First-principles data

ZnGa2Se2S2 [Cmm2], 1 + 1 superlattice by PET-OMAD-S (machine-learned potential) => V/N 21.8 Å³/atom
cobalt(II) selenide, 2D form, bilayer, 180° twist, Se on top of Co by optB86b-vdW => calculated VBM–CBM gap 0.00 eV
wurtzite CdS [P63mc] by Stillinger-Weber (force field) => elastic stiffness constant C44 39.02 GPa, polycrystalline Poisson's ratio ν (Hill average) 0.222, longitudinal sound velocity vl (polycrystalline) 4.915 km s⁻¹, polycrystalline transverse sound velocity 2.939 km s⁻¹, θD^el 331.9 K [experiment: C44 = 14.9 GPa, Poisson's ratio = 0.38, longitudinal speed of sound = 4500 m/s (hexagonal, point group 6mm, single crystal, extensional mode), transverse speed of sound = 1.76 km/s, Debye temperature = 219 K (wurtzite, 0 K)]
Ti2Ta2NbWCo2 [P-4m2], 2 + 2 superlattice by PET-OMat-S (machine-learned potential) => heat of formation -0.10 eV per atom
RhGe [Pnma] by r²SCAN => heat of formation -0.56 eV per atom [experiment: formation enthalpy = -113.8 kJ/mol (direct synthesis calorimetry)]
Mg2Ag3In [#164] by HSE06 => near-Fermi-level density of states (DOS, window half-width ≈ 0.4 eV) 0.193 states/eV per atom
Zr4SiGe [#127], periodic 2/2 multilayer by HSE06 => calculated VBM–CBM gap 0.00 eV
VSiO2 [R-3m] by PET-OMat-S (machine-learned potential) (remark: doubtful: it relaxed to a cell whose proportions differ from the given one's by over 8%) => V/N 11.4 Å³/atom
LaTaO4 [P2/c] by PBEsol => V/N 13.6 Å³/atom [experiment: LaTaO4 (Cmc21): volume = 13.70 Å³/atom (diffraction)]
bismuth indate [#194] by PBEsol => average electron effective mass 0.42 m0
SrMg2SnGe [I4mm], 1 + 1 superlattice by vdW-DF-cx (remark: doubtful: it includes the strain energy of another functional's geometry) => heat of formation -0.52 eV per atom
Pb3SnSe4 [#12] by HSE06 => calculated VBM–CBM gap 0.48 eV
MoAsP [#29], periodic 2/2 multilayer by PBEsol => near-Fermi-level density of states (DOS, window half-width ≈ 0.4 eV) 0.246 states/eV per atom
Nb3In [#223] by PBEsol => V/N 18.1 Å³/atom [experiment: volume = 18.64 Å³/atom (diffraction)]
Ti2Ni3 [#139] by HSEsol => near-Fermi-level density of states (DOS, window half-width ≈ 0.4 eV) 0.453 states/eV per atom
Si2Ge2N4SO [#8], periodic 1/1 multilayer by HSE06 => crystal density 3.709 g/cm3, average distance from each atom to its closest neighbor 1.767 Å, length of lattice vector a 5.605 Å, b 9.803 Å, lattice constant c 4.979 Å, ∠(a, c) of the conventional cell 90.37 °
PdPtIn3Ga [#67], periodic 1/1 multilayer by LDA (remark: doubtful: it includes the strain energy of another functional's geometry) => heat of formation -0.41 eV per atom
BaSiGe [#10], periodic 1/1 multilayer by MS2 => optical reflectance for 589 nm light 45.02 %, index of refraction n for 589 nm light 3.878, k (589 nm) 2.102, index of refraction n for 193 nm light 0.782, k (193 nm) 2.159
SrSb2 [#11] by PBEsol => near-Fermi-level density of states (DOS, window half-width ≈ 0.4 eV) 0.295 states/eV per atom
TiPd2 [#139] by PBEsol => near-Fermi-level density of states (DOS, window half-width ≈ 0.4 eV) 0.649 states/eV per atom
ε-Cu3Sn [Pmmn] by PET-OMat-S (machine-learned potential) => heat of formation 0.00 eV per atom [experiment: formation enthalpy = -32.8 kJ/mol (orthorhombic Cu3Ti type)]
TiRhCu4 [#216] by HSE06 => heat of formation -0.15 eV per atom
Li3AgH4Se2S2 [P2], 2 + 2 superlattice by r²SCAN => V/N 17.5 Å³/atom
TaNbAl6 [#123], periodic 1/1 multilayer by HSE06 => heat of formation -0.46 eV per atom